First-principles data

1. AlGa3N4 (#156): GGA-PBEsol lattice parameter along the a axis 3.164 Å, unit cell dimension c 10.28 Å, crystal density 5.445 g/cc, avg. NN distance r_NN 1.924 Å, minimum nearest-neighbour distance 1.896 Å
2. Al2Hf4CN (#164), neutral V_Hf defect (next to 3 N), supercell size: 32 atoms: GGA-PBEsol average outward displacement of the defect's nearest neighbors 0.104 Å, greatest distance moved by any host atom 0.104 Å
3. InCa2N (#63): PET-OMat-S (machine-learned potential) average volume per atom 22.5 Å3/atom [measured: volume 22.16 Å³/atom (diffraction)]
4. (0001)-oriented C40 vanadium disilicide surface (#180), 6.3 Å thin film: GGA-PBEsol workfunction 4.21 eV [measured: VSi2 (P6222): work function 3.2 eV (298 K)]
5. NiPdSi2 (#11): GGA-PBE average volume per atom 13.7 Å3/atom
6. VZr2N3 (#164), C_N defect (next to 3 V and 3 Zr), 1 of 12 replaced: GGA-PBEsol (remark: doubtful) DOS near E_F (about ±0.4 eV) 0.438 states/eV per atom
7. alpha-VSr2O4: AM05 magnetization M 0.11 μB per atom
8. 2H-silicon carbide, N_C defect, dopant: N, 25%: GGA-PBE calculated width of the largest electronic gap close to E_F 2.006 eV, calculated energy of the lowest unoccupied state relative to the highest occupied state 0.000 eV [measured: undoped SiC (2H, P63mc): band gap 3.33 eV (indirect)]
9. K4BePAs (R3m), (11-20) surface, 5.7 Å film: PET-MAD-S 1.6 (machine-learned potential) surface energy σ 0.27 J/m^2
10. GaAlIn4Y4N10 (#10): GGA-PBEsol average nearest-neighbor distance around Al (CN = 6) 2.200 Å, average nearest-neighbor distance around Ga (CN = 6) 2.247 Å
11. KAlF4 (potassium tetrafluoroaluminate) (#119), (100) surface, 14.6 Å thin film: GGA-PBEsol E_vac − E_VBM 8.89 eV
12. NiPtSi2, (010) slab, roughly 12 angstroms thick, using the ordered phase's crystallographic axes: LDA workfunction 5.00 eV
13. Mo (molybdenum), (110) surface, 6.7 Å thin film: r²SCAN+SOC calculated E_gap 0.00 eV [measured: bulk Mo (Im-3m): band gap 0 eV (a metal, no gap)]
14. Cu2GaAlS4 (I-4), neutral Cu-on-Ga antisite, 32-atom cell: GGA-PBE average outward displacement of the defect's nearest neighbors -0.025 Å, greatest distance moved by any host atom 0.091 Å
15. (100)-oriented orthorhombic zinc chloride surface, 12.8 Å thin film: HSE06@PBE calculated E_gap 4.73 eV
16. NiY, (001) slab, thickness ≈ 11 Å: GGA-PBEsol lattice parameter along the a axis 4.058 Å, b-axis length 7.064 Å, avg. NN distance r_NN 2.586 Å, vertical height h between the lowest and highest atoms 9.511 Å
17. TaW3 (Cmmm), (010) surface, 6.8 Å film: GGA-PBEsol DOS near E_F (about ±0.2 eV) 0.861 states/eV per atom
18. orthorhombic tridymite (silica) (#20): SevenNet-0 (machine-learned potential) average volume per atom 15.8 Å3/atom [measured: volume 15.08 Å³/atom (diffraction)]
19. GaAl2PSb2 (#119): r²SCAN calculated E_gap 0.74 eV
20. NaMgF3 (sodium magnesium fluoride) (#62), (001) surface, 8.0 Å thin film: r²SCAN avg. NN distance r_NN 2.002 Å, slab thickness d between the centres of the outermost atoms 7.115 Å, minimum nearest-neighbour distance 1.885 Å
21. (100)-oriented PtTiSi2 surface (#31), 3.6 Å thin film: LDA E_vac − E_VBM 4.08 eV
22. Ga4C (R-3m), neutral Ga vacancy (4-fold site), 30-atom cell: GGA-PBEsol DOS near E_F (about ±0.4 eV) 0.302 states/eV per atom
23. Al2CS (R-3m), (11-20) surface, 9.6 Å film: rev-vdW-DF2 surface energy σ 1.69 J/m^2
24. MoO3 (P4/nmm): GGA-PBEsol (remark: doubtful) Hill shear modulus 78.88 GPa, E_Hill 196.5 GPa, single-crystal elastic constant C11 304.9 GPa, single-crystal elastic constant C12 170.2 GPa, single-crystal elastic constant C13 69.78 GPa, single-crystal elastic constant C33 118.6 GPa